{"formula": "GeO₄Sn", "sg": "P2₁, monoclinic", "xc": "r2SCAN", "remark": "doubtful: it includes the strain energy of another functional's geometry", "formation energy from the elements [eV per atom]": -1.58}
{"formula": "Ni₃PbS₂Sn", "sg": "R3̄m, rhombohedral", "xc": "SevenNet-l3i5 (machine-learned potential)", "remark": "without LO-TO splitting", "maximum zone-center phonon frequency (no LO-TO splitting) [cm⁻¹]": 370}
{"formula": "InS", "sg": "Fm3̄m, cubic", "xc": "PBE", "N(E) within ~0.4 eV of EF [states/eV per atom]": 0.438}
{"formula": "ClLuO₄Y₂", "sg": "P4/mmm, tetragonal", "case": "at 3 GPa", "xc": "PET-OMAD-S (machine-learned potential)", "atomic volume [Å^3/atom]": 15.4}
{"formula": "Ga₅InP₆", "sg": "Cm, monoclinic", "case": "applied [100]–[001] shear of +2.4%", "xc": "MACE-MPA-0+D3(BJ) (machine-learned potential)", "strain energy [meV per atom]": 1.327, "shear stress component [GPa]": 0.831}
{"formula": "Pt3IrGeSi3", "sg": "Pm", "xc": "PBE", "formation energy from the elements [eV per atom]": -0.63}
{"formula": "Au₄Cu", "sg": "R3̄m, rhombohedral", "case": "at the lattice parameters of Au₄Ag", "xc": "PBE", "mean nearest-neighbour distance [Å]": 2.817, "mean Cu-site bond distance (CN = 12) [Å]": 2.834}
{"formula": "GeSi", "sg": "P6̄m2, hexagonal", "case": "biaxially strained by -1.6% in the (0001) plane", "xc": "PBE", "atomic volume [Å^3/atom]": 21.4}
{"formula": "ReS₄Tl", "sg": "I4₁/amd, tetragonal", "case": "at 3 GPa", "xc": "PBE", "volume strain εV [%]": -13.15}
{"formula": "Al₆Pt₆W", "sg": "Cm, monoclinic", "case": "biaxially strained by -1% in the (001) plane", "xc": "PET-OMat-S (machine-learned potential)", "atomic volume [Å^3/atom]": 16.2}
{"formula": "CuNiRu", "sg": "Fmm2, orthorhombic", "xc": "PBE", "N(E) within ~0.2 eV of EF [states/eV per atom]": 1.452, "average Fermi velocity [10⁵ m/s]": 2.565}
{"formula": "LaPt5", "sg": "P6/mmm", "case": "+1.5% biaxial strain in the (0001) plane", "xc": "PBEsol", "atomic volume [Å^3/atom]": 18.7, "experiment": "unstrained LaPt5 (P6/mmm): volume = 18.42 Å³/atom (diffraction)"}